Simulation summary

| crystal | space group | case | functional | remark | result | observed |
|---|---|---|---|---|---|---|
| chalcopyrite ZnSnP2 | I-42d | temperature: 300, doping: 18 | r2SCAN's bands with HSE06's correction to the gap (with spin-orbit coupling) | - | calculated bandgap including spin-orbit coupling (negative if the bands overlap) 1.71 eV | - |
| SmCuO3 | R-3c | - | r2SCAN meta-GGA | - | crystallographic density Dx 7.94 g/cm^3; decomposition energy (negative if stable) 22 meV/atom | - |
| Na2LiSbSe3 | Pna2_1 | - | HSE06 hybrid DFT | - | calculated Eg^dir 2.91 eV | - |
| RbMgSbCl6 | F-43m | - | r2SCAN+rVV10 | - | calculated band gap Eg 2.87 eV | - |
| Ta2O3Cl4 | Pnma | - | an optimally tuned hybrid with spin-orbit coupling | - | calculated band gap Eg 5.77 eV | - |
| Na2Tl2SiSe4 | P2_12_12 | - | r2SCAN+rVV10 | - | formation enthalpy -0.78 eV per atom | - |
| Rb3TaO4 | Cm | - | r2SCAN meta-GGA | without LO-TO splitting | ω_max(Γ) 849 cm-1 | - |
| Mg2TaN3 | Imm2 | - | r2SCAN meta-GGA | - | electronic dielectric constant 7.31; lowest Γ-point optical vibrational wavenumber -14 cm-1; highest zone-centre vibrational frequency including the LO shift 808 cm-1 | - |
| MgSbAsO6 | P312 | - | DFT (PBE) | - | volume 11.3 A^3/atom | - |
| NaLiI2 | Pmn2_1 | - | r2SCAN meta-GGA | - | volume 36.8 A^3/atom | - |
| Pd5TlAs | P4/mmm | - | r2SCAN, from the Fermi surface | - | average Drude plasma frequency 3.17 eV | - |
| K2Pd(OH)6 | R-3 | - | r2SCAN+rVV10 | - | formation enthalpy -1.21 eV per atom | - |
| SrAg2GeS4 | I222 | - | HSE06 hybrid DFT | - | calculated band gap Eg 1.39 eV | SrAg2GeS4 (tetragonal Ag2BaGeS4 type, I-42m): band gap = 1.73 eV (powder, diffuse reflectance) |
| NaLi3I4 | Pmn2_1 | - | r2SCAN meta-GGA | - | net magnetization 0.00 μ_B/atom | - |
| Tl2AgCuS2 | P2_1/m | - | r2SCAN meta-GGA | - | calculated band gap Eg 0.38 eV | - |
| LiAlSn2As4 | Pc | start: r²SCAN | GW (G₀W₀@r2SCAN) | - | calculated band gap Eg 1.47 eV | - |
| CaAu2Ge2 | I4/mmm | compare: mixture | DFT (PBEsol) | - | Eg (PBEsol) 0.00 eV | - |
| Ca2Sn | P6_3/mmc | - | r2SCAN+rVV10 | only rough, in a semimetal | second-highest principal plasma energy divided by the highest 0.94 | - |
| Ca2AuIn | Fm-3m | - | r2SCAN meta-GGA | - | solar absorptance of a flat surface 29 %; −ε1/ε2 at 633 nm 1.05; reflectance at 633 nm 64 %; daylight transmittance at a film thickness of 10 nm 50 % | - |
| LiAlCl4 | I-4 | - | r2SCAN+rVV10 | - | calculated band gap Eg 6.31 eV | - |
| CsNbWO6 | Ima2 | NSP calculation | r2SCAN meta-GGA | - | volume 15.7 A^3/atom | - |
| KGeSb | P63mc | - | r2SCAN+rVV10, averaged at 300 K | - | average hole effective mass 0.34 m₀ | - |
| tetragonal LiErO2 | - | - | r2SCAN meta-GGA | - | crystallographic density Dx 6.99 g/cm^3 | - |
| Pt5Ga3 | Cmmm | - | r2SCAN meta-GGA | - | solar absorptance of a flat surface 44 %; −ε1/ε2 at 633 nm 0.00; reflectance at 633 nm 49 %; daylight transmittance at a film thickness of 10 nm 21 %; polarised reflectance contrast ΔR at 633 nm 4 points; second-highest principal plasma energy divided by the highest 0.85 | - |
| Cs4Br9Cl3 | Pm | - | r2SCAN meta-GGA | - | ε∞ (r2SCAN) 3.37 | - |
| Li5BaHg2 | R-3m | - | r2SCAN meta-GGA | - | volume 22.6 A^3/atom | - |
| CsCu2Br3 | Cmcm | - | r2SCAN meta-GGA | - | volume 29.4 A^3/atom | volume = 29.52 Å³/atom (diffraction) |
| ThBeGe | P63/mmc | - | r2SCAN+rVV10 | - | volume 19.4 A^3/atom | - |
| NaLaO2 | I41/amd | temperature: 300 | Boltzmann equation in PET-MAD, on a structure that the potential relaxed and DFT didn't | - | proportion of lattice thermal conductivity due to interband phonon tunnelling at room temperature (Boltzmann transport, machine-learned interatomic potential) 7 %; four-phonon scattering fraction for heat-carrying phonons at room temperature (BTE, MLIP) 18 %; cutoff MFP giving half of the total lattice thermal conductivity at room temperature by the BTE with a machine-learned force field 30.8 nm | - |
| SnS2 | P6_3/mmc | - | r2SCAN+rVV10 | - | volume 25.8 A^3/atom | - |
| K5Nb4SbO15 | Cm | - | r2SCAN meta-GGA | - | volume 12.8 A^3/atom | - |
| LuNiC2 | Amm2 | - | a learned potential, quasi-harmonic to first order, on a structure that the potential relaxed and DFT didn't | - | axial thermal expansivity (1/c)(dc/dT) at room temperature from an ML potential 7.6 ppm/°C | - |